compound; space group; case; functional; remark; result; experiment
Ag2CoSc3; P4/mmm; +1.5% biaxial strain in the (001) plane; PBEsol+DMFT; -; calculated band-gap energy 0.0 eV; -
cyanobenzene; Pc; -; rSCAN; -; calculated band-gap energy 3.8 eV; -
C4H5F2NO2; P21/c; at 1.5 GPa; r²SCAN+D3(BJ); -; "lattice parameter a 8.967 Å; b-axis lattice constant 5.010 Å; c lattice constant 10.27 Å; theoretical density 1.981 g/cm3; mean NN distance 1.176 Å; shortest C nearest-neighbour distance 1.084 Å"; C4H5F2NO2 (P21/c): a = 9.27, b = 5.338, c = 10.816 Å (single crystal, 293 K, single-crystal X-ray diffraction, on the paper's own axes)
PtS4Zr; P2/m; +1% uniaxial strain along [001]; optB88-vdW; doubtful; hole effective mass (harmonic mean over directions) 0.975 mₑ; -
C6H5ClN2; P-1; -; optB88-vdW; doubtful: it includes the strain energy of another functional's geometry; ΔHf -0.1 eV per atom; -
Fe5Ga; P-3m1; -; AM05; doubtful: it includes the strain energy of another functional's geometry; ΔHf -0.1 eV per atom; -
C6Si3Ti2V; P3m1; at 6 GPa; HSE06; -; DOS within ~0.4 eV of EF 0.177 states/eV per atom; -
rubidium lead trichloride; R-3; +0.8% biaxial strain in the (11-20) plane; PBEsol; -; "strain-induced change in total energy 0.196 meV per atom; mean in-plane stress (negative in compression) 0.115 GPa"; -